First-principles data

Q: What does TASK give for vanadium substituting for Hf in HfLa2CaO6 (R3, no. 146) (1 out of 4)?
A: The net magnetic moment of the simulation cell (spin only) is 1 Bohr magnetons and the largest on-site spin moment is 1.048 Bohr magnetons.

Q: What does r2SCAN give for a (100)-oriented Ru2LaSi2N surface (I4/mmm, no. 139) (6.1 Å thick)?
A: The density of states within about 0.2 eV of the Fermi energy is 0.428 states/eV per atom.

Task: estimate the PBEsol result for a neutral Sn-on-Ge antisite (4-fold site) in La2Zn4SnGe3 (P-4m2) (30-atom cell).
Answer: density of states within about 0.4 eV of the Fermi energy 0.430 states/eV per atom

Task: estimate the PBEsol result for RhScAs (Pnma, no. 62).
Answer: formation energy from the elements -1.15 eV atom⁻¹

Task: estimate the PBEsol result for Zr substituting for Ba (Zr_{Ba}) (6-fold site) in gurimite (V2Ba3O8) (16.7% Zr substitution).
Answer: net magnetic moment of the simulation cell (spin only) 2 Bohr magnetons

Q: What does r2SCAN give for B substituting for C (B_{C}) in InSc3C (R-3m, no. 166) (1 out of 7)?
A: The a-axis lattice constant is 6.452 Å, the c is 7.900 Å, the avg. dopant–NN distance (6 neighbors) is 2.317 Å and the per-atom volume change ΔV/V0 is 1.277 %.

Q: What does MS1 give for Fe2VTaP2 (Pmn2_1, no. 31)?
A: The density of states within about 0.4 eV of the Fermi energy is 0.459 states/eV per atom.

Task: estimate the r2SCAN result for a (001)-oriented AlGaIrCa surface (C2/m, no. 12) (21.3 Å thick).
Answer: surface formation energy 1.13 J m⁻²

Q: What does rev-vdW-DF2 give for Al3RuTi2 (P6_3/mmc, no. 194)?
A: The density of states within about 0.4 eV of the Fermi energy is 0.936 states/eV per atom.

Task: estimate the PBEsol result for Si substituting for In (Si_{In}) in In2Ba4O (I4_1/amd, no. 141) (1 out of 8).
Answer: density of states within about 0.4 eV of the Fermi energy 0.447 states/eV per atom

Q: What does HSE06 give for a neutral Al-on-Co antisite defect (Al_{Co}) in Al3Co (P4_2/mnm, no. 136) (calculated in a cell of 32 atoms)?
A: The density of states within about 0.4 eV of the Fermi energy is 0.282 states/eV per atom.

Q: What does PBEsol give for Cr substituting for In (Cr_{In}) in wurtzite InN (P6_3mc, no. 186) (1 out of 24) (remark: doubtful: the moment doesn't fit the electron count, so bands are partly filled on this k-mesh)?
A: The net magnetic moment of the simulation cell (spin only) is 2 Bohr magnetons and the largest on-site spin moment is 1.608 Bohr magnetons.

Task: estimate the PBEsol result for a neutral native Ru interstitial (Ru_{i}) in RuCoSrGe2 (I-4m2, no. 119) (calculated in a cell of 25 atoms).
Answer: density of states within about 0.4 eV of the Fermi energy 0.624 states/eV per atom

Task: estimate the LDA result for a sheet of TaHf2Se6 (C2/m, no. 12) (1 layer thick).
Answer: computed energy gap 0.00 eV

Task: estimate the LDA result for Sc3Cu6Ga5 (C2/m).
Answer: density of states within about 0.4 eV of the Fermi energy 0.507 states/eV per atom

Task: estimate the SCAN+rVV10 result for the (0001) surface of Ta3Mo4 (R-3m) (19.5 Å film).
Answer: density of states within about 0.2 eV of the Fermi energy 0.694 states/eV per atom

Task: estimate the rMS-RPBEl result for ordered Ta0.375Nb0.625P (Cm, no. 8).
Answer: density of states within about 0.4 eV of the Fermi energy 0.206 states/eV per atom

Task: estimate the PET-MAD-S 1.6 (machine-learned potential) result for a (001)-oriented Nb2Ta2Ti2C3 surface (C2/m, no. 12) (14.5 Å thick).
Answer: surface formation energy 2.52 J m⁻²

Q: What does r2SCAN give for a (010)-oriented RuTaSi surface (P2_1/m, no. 11) (3.7 Å thick)?
A: The computed energy gap is 0.00 eV.
In the lab, bulk RuTaSi (Ima2) shows a band gap of 0 eV (a metal, no gap).

Q: What does HSE12s give for the (100) surface of PbTi2O5 (Pmmn) (9.3 Å film)?
A: The computed energy gap is 4.23 eV.

Q: What does LDA give for 1T-SiTe2?
A: The density of states within about 0.4 eV of the Fermi energy is 0.484 states/eV per atom.

Task: estimate the r2SCAN result for a (10-10)-oriented ordered Hf0.5Ti0.5N surface (P-3m1, no. 164) (8.9 Å thick).
Answer: mean NN distance 2.059 Å, film thickness (nucleus to nucleus) 7.976 Å and shortest nearest-neighbor distance 1.912 Å

Task: estimate the PBEsol result for SnAg2Pd3 (P2/m, no. 10).
Answer: formation energy from the elements -0.31 eV atom⁻¹

Task: estimate the r2SCAN result for Sn substituting for Ni (Sn_{Ni}) in NiLaSrO4 (I4mm, no. 107) (1 out of 5).
Answer: ΔE_sub -1.70 eV

Q: What does r2SCAN give for Zr substituting for Au in Au (Fm-3m) (1 in 27)?
A: The density of states within about 0.4 eV of the Fermi energy is 0.373 states/eV per atom.

Task: estimate the MS0 result for the (001) surface of MgSe2 (C2/m) (9.7 Å film).
Answer: computed min. direct gap 1.517 eV

Task: estimate the PET-OMat-S (machine-learned potential) result for Bi substituting for Se (site 4 of 4) in Ta3MnSe8 (Imm2) (1 in 16) (remark: not the ground state; doubtful: it includes the strain energy of another functional's geometry).
Answer: ΔE_sub 1.11 eV

Task: estimate the r2SCAN result for Bi2SnAs (C2/m, no. 12).
Answer: a-axis lattice constant 7.614 Å, b 4.332 Å, c 7.470 Å, crystal density 8.716 g/cm3, mean NN distance 3.040 Å and mean nearest-neighbour (NN) distance of arsenic for a coordination number of 6 3.019 Å

Task: estimate the HSE06 result for the (100) surface of Rb2VCl4Br2 (I4/mmm) (10.6 Å film).
Answer: net magnetic moment μ 0.11 μ_B/atom

Q: What does HSE06 give for ordered Zr0.25Ti1.75C (Pm, no. 6)?
A: The density of states within about 0.4 eV of the Fermi energy is 0.478 states/eV per atom.

Q: What does PBEsol give for MnCaCsCl6 (C2, no. 5) (remark: doubtful)?
A: The effective mass of electrons is 4.80 m_0.

Task: estimate the evGW0@r2SCAN result for a sheet of SbSeCl (P6_3mc, no. 186) (3L) (remark: doubtful).
Answer: computed min. direct gap 1.203 eV